## beta-gallium selenide, at 1 GPa
evGW@r²SCAN results
calculated E$_{g}$ (direct): 2.465 eV
expt.: GaSe (P63/mmc) at ambient pressure: smallest direct gap = 1.97 eV (powder, diffuse reflectance)

## Ca$_{2}$ZnO$_{2}$ClBr (space group I4mm)
SevenNet-l3i5+D3(BJ) (machine-learned potential) results
remark: without LO-TO splitting
highest Γ-point phonon frequency: 610 cm^-1

## Ta$_{2}$W$_{3}$N$_{5}$ (space group P$\bar{6}$m2)
PET-OMat-S (machine-learned potential) results
remark: without LO-TO splitting
highest Γ-point phonon frequency: 490 cm^-1

## AgNiP (space group P-6m2)
DFT-HSE06 results
volume: 14.7 Å^3/atom

## silicon carbide (SiC) (space group P$\bar{6}$m2), at 1 GPa
rev-vdW-DF2 results
calculated E$_{g}$ (direct): 1.768 eV
expt.: SiC (3C, F-43m) at ambient pressure: smallest direct gap = 6.0 eV (298 K)

## CdInAsS (space group R3m)
vdW-DF2 results
wavenumber of the lowest-lying optical phonon at the Brillouin zone centre (negative if imaginary): 37.10 cm^-1

## Mg$_{2}$Ni$_{3}$In (space group R$\bar{3}$m)
PET-OMat-S (machine-learned potential) results
remark: without LO-TO splitting
highest Γ-point phonon frequency: 317 cm^-1

## MgGa$_{2}$GeO$_{6}$ (space group R3)
MACE-MPA-0 (machine-learned potential) results
volume: 10.0 Å^3/atom

## Cu$_{2}$Ag$_{5}$ (space group C2/m), on the lattice of Pt2Ag5
DFT-r2SCAN results
mean nearest-neighbour distance: 2.765 Å
avg. NN distance at the Cu site (12 neighbors): 2.839 Å

## Sr2Ag2PAs (space group P-6m2)
DFT-PBEsol results
volume: 23.3 Å^3/atom

## ZrNb$_{2}$AlC$_{2}$ (space group P6$_{3}$/mmc)
DFT-r2SCAN results
mass per unit volume: 6.435 g/cc
mean nearest-neighbour distance: 2.321 Å
a: 3.183 Å
cell parameter along the c axis: 19.30 Å
avg. NN distance at the Nb site (3 neighbors): 2.178 Å

## MgCd$_{2}$S$_{3}$ (space group I$\bar{4}$m2)
revPBE0 results
calculated bandgap: 3.55 eV